{"formula": "Ge2MoS7", "sg": "P2, #3", "xc": "r2SCAN+rVV10", "volume [Å³ per atom]": 23}
{"formula": "elemental boron", "sg": "C2, #5", "case": "without spin polarization", "observed": "B (R-3m): volume 7.32 Å³/atom (diffraction)", "xc": "r²SCAN", "volume [Å³ per atom]": 7}
{"formula": "NiO3Zn", "sg": "R-3, #148", "xc": "r2SCAN+U", "volume [Å³ per atom]": 9}
{"formula": "hollandite-type manganese(IV) oxide", "observed": "volume 11.43 Å³/atom (diffraction)", "xc": "r2SCANh", "volume [Å³ per atom]": 11}
{"formula": "CoN4NbSr3", "sg": "P21/c, #14", "xc": "r²SCAN", "volume [Å³ per atom]": 17}
{"formula": "RbNbO3", "sg": "P-31c", "observed": "RbNbO3 (P-1): volume 17.27 Å³/atom (diffraction)", "xc": "r²SCAN", "volume [Å³ per atom]": 16}
{"formula": "InVO4", "sg": "P-1", "observed": "InVO4 (Cmcm): volume 13.53 Å³/atom (diffraction)", "xc": "r²SCAN", "volume [Å³ per atom]": 11}
{"formula": "Li8Ti9C79", "sg": "Cmmm", "xc": "r²SCAN", "volume [Å³ per atom]": 10}
{"formula": "BiNSr3", "sg": "P63/mmc, #194", "xc": "r²SCAN", "volume [Å³ per atom]": 29}
{"formula": "Tl2MoO6", "sg": "P-1", "xc": "r²SCAN", "volume [Å³ per atom]": 13}
{"formula": "Al3C2", "sg": "P3m1, #156", "case": "without spin polarization", "xc": "r²SCAN", "volume [Å³ per atom]": 12}
{"formula": "Co2Ga3Mn", "sg": "P4/mmm, #123", "xc": "r²SCAN", "volume [Å³ per atom]": 12}